DFT results

Q: What does MACE-MPA-0 (machine-learned potential) give for InO₃Sb [R3c, no. 161]?
A: The mean atomic volume is 16.0 A^3/atom.

Q: What does DFT-r2SCAN give for CInV₂ [P6₃/mmc, no. 194]?
A: The mean atomic volume is 13.3 A^3/atom.

Q: What does PET-OMat-S (machine-learned potential) give for ordered GeAs₀.₅P₀.₅ [Amm2, no. 38] ((1,1) superlattice)?
A: The mean atomic volume is 19.7 A^3/atom.

Q: What does DFT (LDA) give for rock-salt VC [Fm-3m]?
A: The mean atomic volume is 8.6 A^3/atom.
In the lab, it shows a volume of 9.14 Å³/atom (diffraction).

Task: estimate the DFT-HSE06 result for rock-salt zinc monosulfide [Fm3̄m, no. 225].
Answer: mean atomic volume 16.4 A^3/atom
In the lab, ZnS (4-layer polytype, P63mc) shows a volume of 19.81 Å³/atom (diffraction).

Task: estimate the EAM (force field) result for TiCu3 [Pmmn].
Answer: mean atomic volume 13.3 A^3/atom

Task: estimate the SCAN+rVV10 result for Ir2SnPb [P-6m2].
Answer: mean atomic volume 19.6 A^3/atom

Task: estimate the DFT-r2SCAN result for K6OSeS [P-3m1] (2 + 2 superlattice).
Answer: mean atomic volume 27.6 A^3/atom

Task: estimate the DFT-PBEsol result for BaCoRhP2 [I-4m2].
Answer: mean atomic volume 18.3 A^3/atom

Q: What does AM05 give for Al2S2Te [I41md]?
A: The mean atomic volume is 25.2 A^3/atom.

Task: estimate the DFT-PBEsol result for AgCdInS₃ [Cm, no. 8].
Answer: mean atomic volume 24.2 A^3/atom

Task: estimate the DFT-PBEsol result for Ge₂Nb₂Ta [P4/mbm, no. 127].
Answer: mean atomic volume 16.3 A^3/atom

Q: What does DFT-r2SCAN give for orthorhombic chromium monoboride?
A: The mean atomic volume is 8.2 A^3/atom.
Measurements on it find a volume of 8.55 Å³/atom (diffraction).

Q: What does PET-MAD-S 1.6+D3(BJ) (machine-learned potential) give for Cs₂H₂Pt [I4/mmm, no. 139]?
A: The mean atomic volume is 25.0 A^3/atom.

Q: What does DFT-r2SCAN give for CY₅ [R3̄m, no. 166]?
A: The mean atomic volume is 28.4 A^3/atom.

Q: What does MACE-MPA-0 (machine-learned potential) give for CoTaTi [Fmmm, no. 69]?
A: The mean atomic volume is 15.2 A^3/atom.

Q: What does DFT-r2SCAN give for La₂NORh₄Si₄ [P4/nmm, no. 129] ((2,2) superlattice)?
A: The mean atomic volume is 15.9 A^3/atom.

Q: What does r2SCAN+D3(BJ) give for AcFHI [R3m, no. 160]?
A: The mean atomic volume is 23.2 A^3/atom.

Task: estimate the r2SCAN+rVV10 result for B₂CNiPtY [Cmmm, no. 65] ((2,2) superlattice).
Answer: mean atomic volume 11.7 A^3/atom

Q: What does rSCAN give for CNbZr [P3m1, no. 156] ((1,1) superlattice)?
A: The mean atomic volume is 15.4 A^3/atom.

Q: What does PET-OMat-S (machine-learned potential) give for Cs₂NiRhS₄ [P2/m, no. 10] ((1,1) superlattice)?
A: The mean atomic volume is 22.5 A^3/atom.

Task: estimate the DFT-r2SCAN result for GaPd₄ZnZr₂ [P6̄m2, no. 187] ((2,2) superlattice).
Answer: mean atomic volume 17.0 A^3/atom

Q: What does DFT-r2SCAN give for S₂Se₂SrY₂ [P2/m, no. 10] ((3,3) superlattice)?
A: The mean atomic volume is 28.9 A^3/atom.

Q: What does DFT-PBEsol give for ScHfN2 [P4/mmm]?
A: The mean atomic volume is 11.2 A^3/atom.

Task: estimate the EAM (force field) result for bcc wolfram.
Answer: mean atomic volume 15.8 A^3/atom
Experiment gives it a volume of 15.85 Å³/atom (298 K, diffraction).

Task: estimate the DFT-r2SCAN result for SrNiPdGaSi [Pma2] (2 + 2 superlattice).
Answer: mean atomic volume 17.9 A^3/atom

Q: What does SevenNet-0 (machine-learned potential) give for Rh₆SbTa [P4/mmm, no. 123] ((2,2) superlattice)?
A: The mean atomic volume is 15.3 A^3/atom.

Task: estimate the MACE-MPA-0 (machine-learned potential) result for Au₂LaO₄Y [P3̄m1, no. 164] ((1,1) superlattice).
Answer: mean atomic volume 18.3 A^3/atom

Q: What does DFT-r2SCAN give for In₄Ir [Fmmm, no. 69]?
A: The mean atomic volume is 24.5 A^3/atom.

Task: estimate the MS0 result for K2TaNbO6 [R3m] (1 + 1 superlattice).
Answer: mean atomic volume 13.0 A^3/atom

Task: estimate the DFT (LDA) result for Ag₂AuIn [P3m1, no. 156].
Answer: mean atomic volume 17.7 A^3/atom

Q: What does DFT-r2SCAN give for trititanium aluminide (Ti₃Al) [Pmmn, no. 59]?
A: The mean atomic volume is 16.6 A^3/atom.
As measured, Ti3Al (P63/mmc) has a volume of 16.72 Å³/atom (300 K, diffraction).